Q: What does r2SCAN+U give for rhombohedral As2Co2EuO8 (R-3, no. 148)?
A: The formation energy is -1.79 eV per atom.

Task: estimate the DFT (r2SCAN) result for tetragonal Cu12GaZn3 (P4/mmm, no. 123).
Answer: calculated band gap 0.00 eV

Task: estimate the r2SCAN+U result for Ti2VO5 (C2/c).
Answer: Curie Weiss temperature 7.5 K

Task: estimate the DFT (r2SCAN) result for RbCo2As2 (I4/mmm).
Answer: mean Bader basin volume (Rb) 25.3 Å³, mean Bader basin volume (Co) 12.8 Å³ and mean Bader basin volume (As) 25.1 Å³

Task: estimate the DFT (r2SCAN) result for cubic In2Pt (Fm-3m, no. 225).
Answer: permittivity at 633 nm (ε1) -12 and permittivity at 633 nm (ε2) 5.3

Q: What does r2SCAN+U give for triclinic CuF6U (P-1, no. 2)?
A: The site moments (Cu) is -0.70 μB and the site moments (U) is 1.53 μB.

Task: estimate the DFT (r2SCAN) result for cubic GaNiSc2 (Fm-3m, no. 225).
Answer: interband ε2 (0.5 eV) 129, interband ε2 (0.75 eV) 43, interband ε2 (1 eV) 14, interband ε2 (1.25 eV) 9.0, interband ε2 (1.5 eV) 9.9 and interband ε2 (2 eV) 11

Q: What does r2SCAN+rVV10 shifted to the HSE06 gap give for hexagonal Ba3Bi2N2Sr3 (P63/mmc, no. 194)?
A: The refractive index at long wavelengths is 2.99, the electronic permittivity is 8.91, the refractive index at 589 nm is 3.58, the birefringence at long wavelengths is 0.017, the birefringence at 589 nm is 0.121 and the onset of direct absorption at 1 per μm is 1.45 eV.

Task: estimate the DFT (r2SCAN) result for orthorhombic Ba3Ca (Immm, no. 71).
Answer: elastic constant (C44) 3.1 GPa, elastic constant (C55) 9.1 GPa and elastic constant (C66) 10.9 GPa

Q: What does DFT (r2SCAN) give for tetragonal AgAs2Sm (P4/nmm, no. 129)?
A: The mean Bader basin volume (Sm) is 18.2 Å³, the mean Bader basin volume (Ag) is 17.9 Å³ and the mean Bader basin volume (As) is 24.3 Å³.

Task: estimate the DFT (r2SCAN) result for trigonal CrKO6Os (P312, no. 149).
Answer: nearest neighbours (Os–O) 1.86 Å, nearest neighbours (Cr–O) 1.92 Å and nearest neighbours (K–O) 2.74 Å

Q: What does DFT (r2SCAN) give for orthorhombic As4GeZn2 (Pnma, no. 62)?
A: The elastic constant (C11) is 102 GPa, the elastic constant (C12) is 24.1 GPa, the elastic constant (C13) is 35.5 GPa, the elastic constant (C22) is 116 GPa, the elastic constant (C23) is 46.7 GPa and the elastic constant (C33) is 103 GPa.

Q: What does r2SCAN+U shifted to the HSE06 gap give for NaLa2WO6 (P21/c)?
A: The refractive index at long wavelengths is 2.17, the electronic permittivity is 4.71, the refractive index at 589 nm is 2.24, the birefringence at long wavelengths is 0.072, the birefringence at 589 nm is 0.129 and the onset of direct absorption at 1 per μm is 1.82 eV.

Task: estimate the hybrid DFT (HSE06) result for monoclinic Cl2IMnRb (P21/m, no. 11).
Answer: sizes of the largest moments within atomic spheres (Mn) 4.33 μB

Task: estimate the DFT (r2SCAN) result for hexagonal Co4SiY (P-6m2, no. 187).
Answer: permittivity at 633 nm (ε1) -10 and permittivity at 633 nm (ε2) 23

Task: estimate the DFT (r2SCAN) result for monoclinic C3Nb2Sn3Ti4 (C2/c, no. 15).
Answer: states at the Fermi level 0.49 per eV per atom

Task: estimate the DFT (r2SCAN) result for tetragonal Ca2Ga4InZn3 (P-4m2, no. 115).
Answer: colour CIELAB (L*) 79, colour CIELAB (a*) 2, colour CIELAB (b*) -2 and colour CIELAB (C*) 3

Task: estimate the r2SCAN+U result for orthorhombic CoMg14O16Zn (Pmmm, no. 47).
Answer: hole mass (along b) 0.83 m_e and hole mass (along a) 2.2 m_e

Q: What does r2SCAN+rVV10 shifted to the HSE06 gap give for triclinic C30H26N12S2 (P-1, no. 2)?
A: The refractive index at 589 nm (at 30° from c) is 1.55, the refractive index at 589 nm (at 29° from b) is 2.03 and the refractive index at 589 nm (at 58° from a) is 2.28.

Q: What does DFT (r2SCAN) give for TiNi4Ir (C2/m)?
A: The resistivity times mean free path along worst axis is 14.6 ×10⁻¹⁶ Ω m² and the spin polarisation of current is 28 %.

Q: What does DFT (r2SCAN) give for tetragonal HfIr2Si2 (P4/nmm, no. 129)?
A: The interband ε2 (3 eV) is 17 and the interband ε2 (5 eV) is 9.7.

Q: What does DFT (r2SCAN) give for orthorhombic CrLiS4Zr (Imma, no. 74)?
A: The mean Bader basin volume (Li) is 3.6 Å³, the mean Bader basin volume (Cr) is 9.9 Å³, the mean Bader basin volume (Zr) is 12.3 Å³ and the mean Bader basin volume (S) is 28.2 Å³.

Q: What does r2SCAN+U+rVV10 give for monoclinic Br5CaMnTl (C2/c, no. 15)?
A: The mean Bader basin volume (Tl) is 33.8 Å³, the mean Bader basin volume (Ca) is 13.8 Å³, the mean Bader basin volume (Mn) is 15.2 Å³ and the mean Bader basin volume (Br) is 41.2 Å³.

Task: estimate the DFT (r2SCAN) result for hexagonal GeNb3Si2Ti3 (P-62m, no. 189).
Answer: resistivity times mean free path along worst axis 31.0 ×10⁻¹⁶ Ω m²

Q: What does r2SCAN+rVV10 give for C20H30Se (C2)?
A: The mean Bader basin volume (C) is 8.9 Å³, the mean Bader basin volume (H) is 7.1 Å³ and the mean Bader basin volume (Se) is 32.7 Å³.

In the lab, Cu3La4MoO12 (Pm) shows a volume of 14.90 Å³/atom (153 K, diffraction).
Q: What does r2SCAN+U give for monoclinic Cu3La4MoO12 (P21/m, no. 11)?
A: The volume is 14.9 Å³ per atom.

Task: estimate the DFT (r2SCAN) result for tetragonal Ca12LaSr3 (P4/mmm, no. 123).
Answer: states at the Fermi level 1.03 per eV per atom

Q: What does DFT (r2SCAN) give for orthorhombic Co5Ga6Ni (Cmmm, no. 65)?
A: The shear modulus is 84.5 GPa, the Young's modulus is 219 GPa, the Poisson ratio is 0.30, the density is 9.08 g/cm³, the hydrostatic bulk modulus is 179 GPa and the universal anisotropy index is 0.82.

Task: estimate the DFT (r2SCAN) result for orthorhombic BaCaGa4 (Immm, no. 71).
Answer: plasma frequency 3.40 eV, rms Fermi velocity 5.27 ×10⁵ m/s, resistivity times mean free path 24.5 ×10⁻¹⁶ Ω m², lowest plasma frequency 2.31 eV, highest plasma frequency 4.03 eV and resistivity times mean free path along best axis 18.1 ×10⁻¹⁶ Ω m²

Q: What does r2SCAN shifted to the HSE06 gap give for orthorhombic F4Rh (Fdd2, no. 43)?
A: The calculated onset above band gap is 0.20 eV, the onset of direct absorption at 10 per μm is 2.09 eV, the direct absorption at 589 nm is 17 per μm and the efficiency of an ideal solar cell 0.5 μm thick by direct absorption is 16.3 %.

Q: What does r2SCAN+rVV10 give for monoclinic Cl4F2ReTl2 (C2/m, no. 12)?
A: The volume is 22.7 Å³ per atom.

Task: estimate the DFT (r2SCAN) result for Dy5S7 (C2/m).
Answer: states at the Fermi level per eV per atom of its element (Dy 5d) 0.22 and states at the Fermi level per eV per atom of its element (S 3p) 0.020